Calculated properties

formula & space group & system & method & remark & result & measured \\
\hline
Ni4AlAs3 & P-6m2 & -1.5% uniaxial strain along [0001], other dimensions held & GGA-PBEsol & - & mean distance to the nearest neighbour 2.373 Å; shortest distance from Ni to its first shell of neighbours 2.349 Å; longest distance from Ni to its first shell of neighbours 2.458 Å & - \\
Bi4PO4Br & C2/m & - & DFT-LDA & - & calculated band gap 0.2 eV & - \\
Zn$_{2}$SeTe & P3m1 & - & GGA-PBE & - & volume 26 Å³ per atom & - \\
Zn$_{2}$HgSn & Cm & - & vdW-DF2 & doubtful: it includes the strain energy of another functional's geometry & formation energy 0.3 eV per atom & - \\
MoReS$_{2}$Se$_{2}$ & Pm & (001) in-plane biaxial strain of +1.2% & PBE+D3(BJ) & - & lattice constant a 5.686 Å; lattice constant b 3.184 Å; lattice constant c 12.47 Å; density 7.419 g/cm³; mean distance to the nearest neighbour 2.438 Å; shortest distance from Se to its first shell of neighbours 2.494 Å & - \\
Na$_{3}$Li$_{3}$Cl$_{4}$I$_{2}$ & P2/m & (100) in-plane biaxial strain of +3% & HSE06@PBE & - & calculated band gap 3.7 eV & - \\
Lu$_{2}$Mn$_{21}$C$_{6}$ & Fm-3m & - & GGA-PBE & - & largest spin moment on one atom 1.950 μB & - \\
Mg$_{2}$CrSeO$_{8}$ & Amm2 & - & GGA-PBEsol & doubtful & hole mass (harmonic mean over directions) 2.064 m_e & - \\
YNbB$_{4}$ & Pmmm & - & GGA-PBEsol & - & volume 10 Å³ per atom & - \\
spinel CdY$_{2}$Se$_{4}$ & Fd-3m & - & HSE06@PBE & - & calculated smallest direct gap 1.496 eV & - \\
MgHgTe2 & R3m & - & DFT-LDA & - & calculated band gap 0.3 eV & - \\
Na$_{2}$Hg$_{2}$CS & P-6m2 & - & PW91 & - & volume 23 Å³ per atom & - \\
FeNiO$_{2}$ & C2/m & (100) in-plane biaxial strain of +2% & GGA-PBE & doubtful & density of states within about 0.4 eV of the Fermi level 0.742 states/eV per atom & - \\
AlB$_{3}$N$_{3}$As & Pmm2 & - & r2SCAN+D3(BJ) & doubtful: it includes the strain energy of another functional's geometry & formation energy -0.3 eV per atom & - \\
h-yttrium orthoferrite & P6$_{3}$/mmc & non-spin-polarized & TPSS & - & calculated band gap 0.0 eV & YFeO3 (Pnma): band gap 2.6 eV (n-type) \\
In$_{3}$Ga$_{2}$AlSb$_{6}$ & P3m1 & - & PET-OMat-S (machine-learned potential) & - & shear modulus (Hill average) 21.09 GPa; Young's modulus (Hill average) 53.75 GPa; elastic constant C11 69.44 GPa; elastic constant C12 28.58 GPa; elastic constant C13 19.67 GPa; elastic constant C33 82.65 GPa & - \\
Ti$_{4}$Ge$_{3}$C & Pm & - & GGA-PBEsol & - & calculated band gap 0.0 eV & - \\
HgAs$_{2}$O$_{6}$ & P-31m & (0001) in-plane biaxial strain of +1.5% & GGA-PBE & - & energy relative to the unstrained cell 5.478 meV/atom; mean in-plane stress, positive in tension 4.849 GPa & - \\
C15 Laves phase BaPd$_{2}$ & - & under biaxial strain of +2.4% in the (001) plane, other dimensions fixed & r2SCAN meta-GGA & - & mean distance to the nearest neighbour 3.025 Å; shortest distance from Ba to its first shell of neighbours 3.339 Å; longest distance from Ba to its first shell of neighbours 3.528 Å & - \\
W$_{3}$O$_{8}$ & Cmmm & (001) in-plane biaxial strain of +0.75% & GGA-PBE & - & density of states within about 0.4 eV of the Fermi level 0.330 states/eV per atom; energy relative to the unstrained cell 2.596 meV/atom; mean in-plane stress, positive in tension 4.899 GPa & - \\
SrHfO$_{3}$ (strontium hafnate) & Cmcm & - & GGA-PBEsol & - & static dielectric constant 37 & SrHfO3 (orthorhombic perovskite, Pnma): static permittivity 26.2 (300 K, parallel-plate capacitance) \\
TlSe-type KInS$_{2}$ & I4/mcm & - & WC & - & mean electron effective mass 0.29 electron masses & - \\
NbMnSi & P-62m & - & SCAN & - & density of states within about 0.2 eV of the Fermi level 0.858 states/eV per atom; spin polarisation near the Fermi level -39.13 %; largest spin moment on one atom 2.669 μB & - \\
LuCuNBr & P3m1 & at the lattice parameters of LuCuNI & HSE06 hybrid DFT & - & calculated band gap 3.0 eV & - \\
NiPTe3 & C2/m & - & rev-vdW-DF2 & - & density 6.332 g/cm³; mean distance to the nearest neighbour 2.516 Å; lattice constant a 7.011 Å; lattice constant b 11.42 Å; lattice constant c 6.565 Å; β of the conventional cell 109.5 ° & - \\
Li$_{2}$TaNbO$_{6}$ & R-3 & - & GGA-PBEsol & - & calculated band gap 2.7 eV & - \\
RbCdScN$_{2}$ & P-4m2 & - & GGA-PBE & - & hole mass (harmonic mean over directions) 1.627 m_e; shear modulus (Hill average) 17.25 GPa; Young's modulus (Hill average) 45.88 GPa; elastic constant C11 102.3 GPa; elastic constant C12 56.02 GPa & - \\
zinc-blende BeSe & F-43m & - & r2SCAN meta-GGA & - & Poisson's ratio (Hill average) 0.215; longitudinal speed of sound in a polycrystal 6.056 km/s; transverse speed of sound in a polycrystal 3.648 km/s; elastic Debye temperature 464.9 K & - \\
NaLaZr$_{2}$O$_{6}$ & Imm2 & uniaxial [010] strain of +2% & HSE06@PBE & - & calculated smallest direct gap 5.857 eV & - \\
PtTe & R-3m & (0001) in-plane biaxial strain of +1% & r2SCAN+rVV10 & - & calculated band gap 0.0 eV & unstrained PtTe (R-3m): band gap 0 eV (a metal, no gap) \\
Ti$_{3}$ZrSi$_{4}$ & Pmmm & - & GGA-PBEsol & - & longest distance from Si to its first shell of neighbours 2.912 Å & - \\
B1 zinc oxide & - & - & DFT-LDA & - & highest zone-centre vibration of the computed cell 546.7 cm⁻¹ & - \\